Computed values

According to HSE06+D3, CeVO4 (I41/amd) has a bulk modulus B of 127 GPa. In experiments on it, the bulk modulus is 125 GPa (zircon, powder, 300 K, high-pressure synchrotron XRD). At the DFT (LDA) level, alpha-BiB3O6 (C2) shows a shear modulus of a randomly oriented polycrystal of 34.5 GPa, an effective isotropic Young modulus Y of 83.5 GPa, an isotropic Poisson's ratio of 0.212, a C11 of 249 GPa, a C12 of 63.7 GPa and a C13 of 74.1 GPa. According to LAK, Tl3PS4 (Pnma) has a computed lowest direct bandgap of 2.80 eV. When it is measured, the band gap is 2.0 eV (from S K emission and absorption edges, error 0.2 eV, X-ray emission and absorption). According to vdW-DF-cx, CdI2-type HfTe2 has a cell parameter a of 3.891 Å and a lattice parameter c of 6.610 Å. In experiments on it, a = 3.951, c = 6.659 Å (CdI2 type). According to PBE+D3, Rh (Fm-3m) has a bulk modulus B of 283 GPa. Measurements on it find a bulk modulus of 266.5 GPa (300 K). At the r²SCANh level, rhenium phosphide (Re2P) (Pnma) shows a ΔE_f of -0.4 eV/atom. At the DFT-PBE level, lawrencite (FeCl2) (R-3m) shows a ΔE_f of -0.8 eV/atom. When FeCl2 (R-3m) is measured, the formation enthalpy is -341.8 kJ/mol (lawrencite, 298 K). According to r²SCAN0, GdMnO3 (Pnma) has a computed VBM–CBM gap of 3.1 eV. In the lab, GdMnO3 (Pnma) shows an optical gap of 1.2 eV (roughly, taken as an indirect gap, at an unstated temperature, from a Tauc plot of absorption, on a sol-gel sample). According to optB86b-vdW, NaCrSi2O6 (C2/c) has a bulk modulus B of 122 GPa. When it is measured, the bulk modulus is 134 GPa (with a fitted pressure derivative of 2.0, by high-pressure x-ray diffraction, on a single crystal). According to PBE+D3, CuSe3Br (Pmna) has a bulk modulus B of 24 GPa. According to HSEsol, InPS4 (I-4) has a cell parameter a of 5.678 Å and a lattice parameter c of 8.938 Å. Experimentally, it has a = 5.623 Å (tetragonal). At the DFT-PBEsol level, chalcopyrite GaAgS2 (I-42d) shows a ΔE_f of -0.5 eV/atom. Measurements on it find a formation enthalpy of -302.8 kJ/mol (298 K, EMF). At the PBE0 level, hexagonal perovskite Nb4Ba5O15 shows a ΔE_f of -3.1 eV/atom. At the PBE0 level, diopside (CaMgSi2O6) (C2/c) shows a bulk modulus B of 109 GPa. In the lab, it shows a bulk modulus of 108 GPa (diopside, Reuss average from single-crystal elastic constants). At the r²SCAN+rVV10 level, CuBiOSe (P4/nmm) shows a C33 of 110 GPa, a C44 of 31.8 GPa and a C66 of 47.0 GPa. According to DFT-PBE, Cs2CO3 (P21/c) has a cell parameter a of 6.258 Å, a b-axis lattice constant of 10.595 Å, a lattice parameter c of 8.265 Å and a ∠(a, c) of 93.40 °. At the r²SCAN with independent particles and HSE06's gap level, chalcopyrite GaCuSe2 (using the r²SCAN-relaxed structure) (remark: at long wavelengths) shows a RI of 2.86 and a birefringence magnitude of 0.0102. In experiments on it, the refractive index is 2.72 (chalcopyrite) and the size of the birefringence is 0.007 (ne > no). At the optB88-vdW level, Ta (Im-3m) shows a bulk modulus B of 199 GPa. In experiments on Ta (Im-3m), the bulk modulus is 200 GPa. According to HSE06+D3, the Gd-Al compound GdAl2 (Fd-3m) has a magnetic moment per atom of 2.5 μB per atom. Experimentally, it has a saturation moment per atom of 2.37 μB. At the optB88-vdW level, zinc blende SiC shows a ΔE_f of -0.2 eV/atom. When SiC (F-43m) is measured, the formation enthalpy is -65.3 kJ/mol (β, cubic, 298 K). At the r²SCAN+rVV10 level, O'3-NaNiO2 (C2/m) shows a shear modulus of a randomly oriented polycrystal of 83.4 GPa, an effective isotropic Young modulus Y of 208 GPa, an isotropic Poisson's ratio of 0.247, a C11 of 230 GPa, a C12 of 87.8 GPa and a C13 of 68.2 GPa. At the r²SCAN+D3 level, calcium fluoride (CaF2) (Fm-3m) shows a shear modulus of a randomly oriented polycrystal of 45.3 GPa, an effective isotropic Young modulus Y of 117 GPa, an isotropic Poisson's ratio of 0.289, a C11 of 175 GPa, a C12 of 50.5 GPa and a C13 of 50.5 GPa. Measurements on CaF2 (Fm-3m) find a shear modulus of 42 GPa (cubic, polycrystal, 293 K), a Young's modulus of 110 GPa, a Poisson's ratio of 0.28 (single crystal, typical value), a C11 of 164 GPa (single crystal, 300 K) and a C12 of 43.3 GPa (fluorite, single crystal). According to r²SCAN+rVV10, corrected for spin-orbit coupling, Tl2CeP2S7 (P21/c) has a ΔE_f of -0.9 eV/atom. According to DFT-r2SCAN, europium bismuth tungsten oxide (EuBiW2O9) (Pnma) has a magnetic moment per atom of 0.5 μB per atom. According to AM05, Bi4GeTe7 (P-3m1) has a volume of 33 Å3/atom. According to r²SCANh, rhombohedral perovskite CsGeCl3 has a cell parameter a of 7.723 Å and a lattice parameter c of 9.508 Å. At the evGW0 level, BiTeCl (P63mc) (geometry: r2SCAN-rVV10) shows a computed VBM–CBM gap of 2.2 eV. Experiment gives it a band gap of 0.77 eV (an absorption edge that doping may raise slightly, at 5 K, by infrared transmission, on thin flakes). At the LAK level, the Ho-Au compound HoAu2 (I4/mmm) shows a volume of 22 Å3/atom. Measurements on it find a volume of 20.15 Å³/atom (diffraction). According to DFT-HSE06, B4C (Cm) has a volume of 7 Å3/atom. At the HSEsol level, PrPt2 (Fd-3m) shows a volume of 19 Å3/atom. Measurements on it find a volume of 19.09 Å³/atom (diffraction). According to r²SCANh, cubic In2CdS4 has a static dielectric constant κ of 12. In the lab, it shows a static permittivity of 17. At the PBE+U level, MnWO4 (P2/c) shows a bulk modulus B of 122 GPa. Experimentally, it has a bulk modulus of 131 GPa (single crystal, high-pressure single-crystal diffraction of Macavei and Schulz).